Computed values

Task: estimate the DFT (PBE) result for Al2AsSb (P3m1) (+2% uniaxial strain along [0001]) (remark: doubtful: the gap is so narrow that the bands may be inverted).
Answer: electron effective mass 0.08 m_e

Task: estimate the DFT (PBE) result for defect chalcopyrite cadmium gallium selenide (-1% equibiaxial strain in (001)).
Answer: electron effective mass 0.14 m_e
In the lab, unstrained CdGa2Se4 (I-4) shows an electron mass of 0.14 m_e (single crystal, 13 K, analysis of measured exciton spectra).

Q: What does PBEsol+D3(BJ) give for cubic potassium cadmium fluoride (No. 221)?
A: The electron effective mass is 0.45 m_e.

Task: estimate the PBE+D3(BJ) result for trigonal WSSe (No. 156) (under biaxial strain of +2.4% in the (0001) plane, other dimensions fixed).
Answer: electron effective mass 0.42 m_e

Task: estimate the revPBE+D3(BJ) result for rhombohedral ordered In0.5Ga0.5S0.25Se0.75 (No. 160).
Answer: electron effective mass 0.11 m_e

Task: estimate the mBJ result for LuYTa2O8 (P2).
Answer: electron effective mass 2.35 m_e

Q: What does PBE+D3(BJ) give for WMo3S8 (Imm2) (-1.5% uniaxial strain along [100]) (remark: doubtful)?
A: The electron effective mass is 0.54 m_e.

Task: estimate the DFT (PBE) result for monoclinic ordered In0.5Al0.5BN2 (No. 6).
Answer: electron effective mass 0.32 m_e

Task: estimate the DFT (PBEsol) result for monoclinic ordered Sn0.5Ge0.25Si0.25O2 (No. 5) (+1.5% equibiaxial strain in (100)).
Answer: electron effective mass 0.47 m_e

Task: estimate the DFT (r2SCAN) result for Na2Hf3Cl8 (R3m) (+3% biaxial strain in the (11-20) plane).
Answer: electron effective mass 1.17 m_e

Task: estimate the DFT (PBE) result for monoclinic ordered Hf0.8Zr0.2O2 (No. 12) (remark: doubtful).
Answer: electron effective mass 1.21 m_e

Task: estimate the DFT (PBE) result for YSc2InN4 (P2/m) (-1% uniaxial strain along [001]).
Answer: electron effective mass 0.30 m_e

Q: What does DFT (PBE) give for orthorhombic MgZr2O5 (No. 63)?
A: The electron effective mass is 1.53 m_e.

Q: What does rev-vdW-DF2 give for monoclinic Ga3PAs2 (No. 8) (uniaxial strain ε = -2.4% along [001])?
A: The electron effective mass is 0.04 m_e.

Task: estimate the DFT (LDA) result for Sn7GeO8 (Cm).
Answer: electron effective mass 0.30 m_e

Task: estimate the r²SCAN+rVV10 result for tetragonal MgPbO2 (No. 99).
Answer: electron effective mass 0.56 m_e

Task: estimate the LAK result for Li4SrCS (P-6m2).
Answer: electron effective mass 0.34 m_e

Q: What does DFT (PBEsol) give for NaLi2CuO2 (I4mm)?
A: The electron effective mass is 1.20 m_e.

Q: What does PBEsol+D3 give for MgCl2 (P42/mnm)?
A: The electron effective mass is 0.36 m_e.

Task: estimate the GLLB-SC result for monoclinic Ga5AlP6 (No. 8) (-2% equibiaxial strain in (001)) (remark: doubtful).
Answer: electron effective mass 0.37 m_e

Task: estimate the AM05 result for a sheet of PtPdSe2S2 (-0.8% biaxial strain in its plane).
Answer: electron effective mass 0.55 m_e

Task: estimate the DFT (PBEsol) result for In3AlO6 (R3) (+0.5% biaxial strain in the (11-20) plane).
Answer: electron effective mass 0.20 m_e

Task: estimate the DFT (r2SCAN) result for orthorhombic ZnPbZr2S6 (No. 25).
Answer: electron effective mass 0.79 m_e

Task: estimate the DFT (PBE) result for alpha-NaH2N (Fddd) (+1.5% uniaxial strain along [001]).
Answer: electron effective mass 0.44 m_e

Q: What does LDA+U give for ScBi2FeO6 (R3) (remark: not the ground state; doubtful)?
A: The electron effective mass is 2.92 m_e.

Task: estimate the DFT (PBEsol) result for an ultrathin sheet of Bi2S3 (bismuth sulfide) (ε_biax = +2% in plane).
Answer: electron effective mass 0.20 m_e

Q: What does DFT (PBE) give for tetragonal In2AlP3 (No. 119)?
A: The electron effective mass is 0.10 m_e.

Q: What does LAK give for a sheet of MoWS4 (+1.5% uniaxial strain in its plane, at right angles to a shortest lattice vector)?
A: The electron effective mass is 0.39 m_e.

Q: What does DFT (PBE) give for rhombohedral ordered AgTa0.5Nb0.5O3 (No. 148)?
A: The electron effective mass is 0.45 m_e.

Q: What does DFT (PBEsol) give for rhombohedral BaAl2HfO6 (No. 155) (at 3 gigapascals)?
A: The electron effective mass is 0.52 m_e.

Q: What does DFT (LDA) give for trigonal ordered MoS1.5Se0.5 (No. 156) (+3.6% uniaxial deformation along [1-100], cell otherwise fixed)?
A: The electron effective mass is 0.59 m_e.

Task: estimate the DFT (PBEsol) result for orthorhombic BaCaPI (No. 25).
Answer: electron effective mass 0.36 m_e